DFT results

| Crystal | Space group | Case | Theory | Remark | Result | measured |
|---|---|---|---|---|---|---|
| Ge(001) surface | - | 10.0 Å film, hydrogen-capped | PBEsol | - | slab thickness between the outermost non-H nuclei 8.422 Å; d_min (non-H atoms only) 2.441 Å | - |
| Sn2VS6 | C2/m | 2D slab, 1 layer | PBE+D3(BJ) | - | net magnetization 0.11 μ_B/atom | - |
| BiPd | P63/mmc | (10-10) surface, 3.7 Å film | PBEsol | - | nearest-neighbor distance averaged over all atoms 2.749 Å; distance between the top and bottom atomic planes of the slab 2.050 Å; separation of the closest pair of atoms 2.749 Å | - |
| ordered CuMnAs0.5Sb0.5 | P4mm | - | PBEsol | not the ground state | density of states within about 0.4 eV of the Fermi energy 0.616 states/eV per atom; spin polarization near the Fermi level -35.17 %; highest spin magnetic moment among all atomic sites 3.530 Bohr magnetons | - |
| CdCl2 | R-3m | 2D slab, 3 layers | HSE06@PBE | - | calculated E_g^dir 4.941 eV | bulk CdCl2 (R-3m): band gap = 6.4 eV (single crystal, near-normal-incidence reflectance) |
| Mo3TiS4Te4 | P3m1 | point defect Te_S^{0} (site 1 of 4), 36-atom cell | PBE+D3(BJ) | - | density of states within about 0.4 eV of the Fermi energy 0.373 states/eV per atom | - |
| GaIn5As3Sb3 | Pm | - | PBEsol | - | lattice parameter a 7.655 Å; b 4.406 Å; lattice parameter c 10.81 Å | - |
| IrTiO3 | R3c | - | MACE-MPA-0 (machine-learned potential) | - | C44 61.66 GPa; largest normal-mode wavenumber at the simulation cell's Brillouin-zone center 535.2 cm-1 | - |
| MgSr2H6 | - | slab cut parallel to the (10-10) plane, about 9 Å thick (on the ordered crystal's own axes), with Br for the outermost H | PBEsol | - | calculated E_g^dir 2.007 eV | - |
| WP | - | slab cut parallel to the (100) plane, about 9 Å thick, with C for the outermost P | PW91 | - | density of states within about 0.2 eV of the Fermi energy 0.618 states/eV per atom | - |
| CoB | Cmcm | (010) surface, 14.3 Å film | PBEsol | - | surface energy γ 2.90 J/m2 | - |
| Co2W2BP(010) surface | Pmn2_1 | 11.7 Å film | PBE | - | density of states within about 0.2 eV of the Fermi energy 0.838 states/eV per atom | - |
| SnTiS3Se | P3m1 | point defect Te_Se, 1 in 4 | LDA | doubtful: it includes the strain energy of another functional's geometry | substitutional energy 0.43 eV | - |
| LiBe2 | Fd-3m | point defect Li_Be^{0}, 48-atom cell, Be-rich | PBE+D4 | doubtful: it includes the strain energy of another functional's geometry | ΔE_f 0.39 eV | - |
| Ni3Pd2 | C2/m | - | MEAM (force field) | without LO-TO splitting | maximum zone-center phonon frequency (no LO-TO splitting) 243 cm-1 | - |
| ordered MoSe0.5S1.5 | - | 2D slab | HSE06 | doubtful | valence band maximum below the vacuum level 5.94 eV | - |